| formula | space group | system | measured | functional | result |
|---|---|---|---|---|---|
| SnO2 | - | sheet | - | DFT (PBEsol) | average in-plane Young's modulus Y_2D 123.7 N/m |
| TaSe2 | - | 2D slab, uniaxially strained by -0.75% along a shortest lattice vector | - | DFT (PBE) | mean density of states in a window of roughly ±0.2 eV centred on E_F 0.807 states/eV per atom; ΔE vs. the undeformed cell 0.574 meV/atom; uniaxial stress (tension positive) -0.677 N/m |
| AlB3N4 | P3m1 | +1% biaxial strain in the (11-20) plane | - | GW (G0W0@PBE) | calculated electronic band gap 4.95 eV |
| CdF2 | - | sheet, +3.2% uniaxial strain along a shortest lattice vector, other dimensions held | - | RPBE | electron effective mass 0.58 m0 |
| Hf2GeSiO8 | I-4 | - | - | MACE-MPA-0 (machine-learned potential) | Voigt–Reuss–Hill shear modulus 96.50 GPa; Young's modulus (Voigt–Reuss–Hill average) 253.0 GPa; second-order elastic constant C11 411.2 GPa; second-order elastic constant C12 168.1 GPa; second-order elastic constant C13 140.2 GPa; second-order elastic constant C33 312.2 GPa |
| Ta3Si | Pm-3n, #223 | constrained to the V3Si lattice | - | r2SCAN meta-GGA | softest optical mode frequency at q = 0 (negative if unstable) 117.6 cm-1 |
| B2 CoFe | Pm-3m | - | - | DFT-LDA | formation enthalpy 0.01 eV atom⁻¹ |
| LiGeTaO5 | C2/c | +2.4% uniaxial strain along [010] | LiGeTaO5 (C2/c): a = 7.589, b = 8.13, c = 7.509 Å (diffraction structure determination, on the paper's own axes) | DFT (PBEsol) | lattice parameter a 7.555 Å; lattice parameter b 8.317 Å; c lattice constant 7.467 Å; ρ 5.525 g/cm³; average nearest-neighbor distance 1.838 Å; shortest O–X distance (X in the first shell) 1.758 Å |